Simulation summary

Calculations on Nb4VCo5 intermetallic (space group P4/mmm) (on the lattice of Nb4VRh5) with r²SCAN yield a calculated energy band gap of 0.00 eV.
With LDA+U, we obtain for Au2Co2TeO6 (space group C2/m) (remark: doubtful: the gap is so narrow that the bands may be crossed or inverted) a calculated energy band gap of 0.06 eV.
With GW (G0W0@r²SCAN), we obtain for strontium copper titanium sulfide (SrCu2TiS4) (space group I222) (at 3 GPa) (remark: doubtful) a calculated energy band gap of 0.90 eV.
Calculations on Mg10SeSTe8 (space group C222) with HSE yield a calculated energy band gap of 3.06 eV.
Calculations on Mg3La4Sn intermetallic (space group R-3m) (on the lattice of Mg3Y4Sn) with N12-SX yield a calculated energy band gap of 0.00 eV.
Calculations on M-type TaLuO4 (space group C2/c) (+0.5% biaxial strain in the (001) plane) with HSE yield a calculated energy band gap of 5.70 eV.
With HSE, we obtain for tungsten arsenide (WAs2) (space group Cmc21) (-0.5% uniaxial strain along [001]) a calculated energy band gap of 0.00 eV.
Calculations on In2Sb2S3Te3 (space group P2/m) (+1.2% shear strain between [100] and [010]) with r²SCAN+D3(BJ) yield a calculated energy band gap of 0.00 eV.
Calculations on Ge2Zn2SeTe3 (space group P3m1) (on the lattice of Sn2Zn2SeTe3) with r²SCANh yield a calculated energy band gap of 0.80 eV.
With MS0, we obtain for MgYRh2Ge2 (space group P-3m1) a calculated energy band gap of 0.00 eV.
Calculations on InB3N3P (space group Imm2) with r²SCAN+D3(BJ) yield a calculated energy band gap of 0.00 eV.
Calculations on vanadium sulfide (VS2) (space group Pa-3) (spins parallel) with sX-LDA yield a calculated energy band gap of 2.30 eV.
With PBE0-1/3, we obtain for SrBiFeNbO6 (space group R3) (-0.75% biaxial strain in the (0001) plane) a calculated energy band gap of 3.93 eV.
Calculations on scandium silicide (ScSi2) (space group Cmcm) (+1.5% shear strain between [010] and [100]) with HSEsol yield a calculated energy band gap of 0.00 eV.
Calculations on MnAg2SiS4 (space group I-42m) (spins parallel) with LDA+U yield a calculated energy band gap of 1.26 eV.
With optB86b-vdW, we obtain for lithium lead cobalt hydride (LiPbCoH6) (space group P3m1) a calculated energy band gap of 1.68 eV.
With HSE, we obtain for cobalt platinum nickel silicide (CoPtNi2Si4) (space group I4mm) (+2.4% biaxial strain in the (001) plane, other dimensions held) a calculated energy band gap of 0.00 eV.
With HISS, we obtain for C20H16Br2 (space group P-1) (-0.75% biaxial strain in the (001) plane) a calculated energy band gap of 4.54 eV.
With HSE, we obtain for CaTiSe3 (space group Pm-3m) a calculated energy band gap of 0.00 eV.
With HSE, we obtain for Zr2Co3Ni intermetallic (space group R-3m) (+1.5% biaxial strain in the (10-10) plane) a calculated energy band gap of 0.00 eV.
Calculations on Pd2CuIn intermetallic (space group P4/mmm) (-2% biaxial strain in the (110) plane) with HSE yield a calculated energy band gap of 0.00 eV.
With r²SCAN, we obtain for Ce2PdIn8 intermetallic (space group P4/mmm) (-3% uniaxial strain along [100]) a calculated energy band gap of 0.00 eV. In experiments on unstrained Ce2PdIn8 (P4/mmm), the band gap is 0 eV (a metal, no gap).
With r²SCAN+SOC, we obtain for hafnium gallium carbide (Hf3GaC) (space group Pm-3m) a calculated energy band gap of 0.00 eV.
Calculations on N2O (space group Pnma) (at 8 GPa) with DD-RSH-CAM yield a calculated energy band gap of 9.85 eV.